Calculated properties

Q: What does PBEsol give for CaPbZr2O6 (Amm2)?
A: The formation energy from the elements is -2.94 eV atom⁻¹.

Q: What does r2SCAN+rVV10 give for SbB3N4 (P-6m2) (remark: doubtful: it includes the strain energy of another functional's geometry)?
A: The formation energy from the elements is 1.06 eV atom⁻¹.

Task: estimate the PBEsol result for Zr4WC5 (R-3m).
Answer: formation energy from the elements -0.75 eV atom⁻¹

Q: What does SevenNet-l3i5 (machine-learned potential) give for ordered In0.75Al0.25Sb (#6) (+1% axial strain in the [100] direction)?
A: The cell volume per atom is 35.0 Å^3/atom.

Task: estimate the PBEsol result for GaIn2N4Sc (#6) (with the lattice vectors of In2GaAlN4).
Answer: harmonic mean of the directional hole effective masses 0.434 m0

Task: estimate the PET-OMat-S (machine-learned potential) result for ordered Cd0.5Zn0.5Te (#115) (with the lattice vectors of HgZnTe2).
Answer: single-crystal elastic constant C44 23.56 GPa, Poisson's ratio (Voigt–Reuss–Hill average) 0.300, aggregate compressional wave velocity V_P 3.304 km s⁻¹, isotropic aggregate V_S 1.766 km s⁻¹ and Debye temperature from elastic constants 183.0 K

Task: estimate the PBE+SOC result for CN2NbW2 (#187) (-2.4% equibiaxial strain in (0001)).
Answer: mean density of states in a window of roughly ±0.2 eV centred on E_F 0.272 states/eV per atom

Task: estimate the r2SCAN result for an isolated sheet of GeSe (uniaxially strained in-plane by +2%, normal to a shortest lattice vector, remaining dimensions unchanged).
Answer: E_vac − E_CBM 3.28 eV

Q: What does PBEsol give for GeO4Zr (#65) (+3% axial strain in the [100] direction)?
A: The maximum distance from O to its first-shell neighbors is 2.123 angstrom and the avg. transverse strain ε_T is -0.561 %.

In the lab, MnS (F-43m) at ambient pressure shows a volume of 21.95 Å³/atom (diffraction).
Q: What does PBEsol give for MnS (P63/mmc) (at 2 GPa)?
A: The cell volume per atom is 12.2 Å^3/atom.

Q: What does MACE-MPA-0 (machine-learned potential) give for HgMgO4Pd2 (#12) (remark: without LO-TO splitting)?
A: The highest optical phonon frequency at Γ is 554 1/cm.

Q: What does PBE give for BeZnO2 (P3m1) (+1.5% biaxial strain in the (0001) plane)?
A: The lowest zone-center optical phonon frequency (negative if imaginary) is 179.0 1/cm, the mean electronic dielectric constant ε_∞ is 3.826, the directionally averaged long-wavelength refractive index is 1.956 and the birefringence (n_e − n_o) is 0.038.

Task: estimate the PBE result for monoclinic AlNbO4 (C2/m) (+0.5% uniaxial strain along [100]).
Answer: maximum distance from Al to its first-shell neighbors 1.990 angstrom and avg. transverse strain ε_T -0.144 %

Task: estimate the r2SCAN result for SbGa2P3 (I-4m2).
Answer: cell volume per atom 23.4 Å^3/atom

Task: estimate the PET-MAD-S 1.6 (machine-learned potential) result for As2In4NP (#160).
Answer: formation energy from the elements -0.15 eV atom⁻¹

Task: estimate the LDA result for Ga2GeIn2Te5 (#160) (remark: doubtful: it includes the strain energy of another functional's geometry).
Answer: formation energy from the elements -0.21 eV atom⁻¹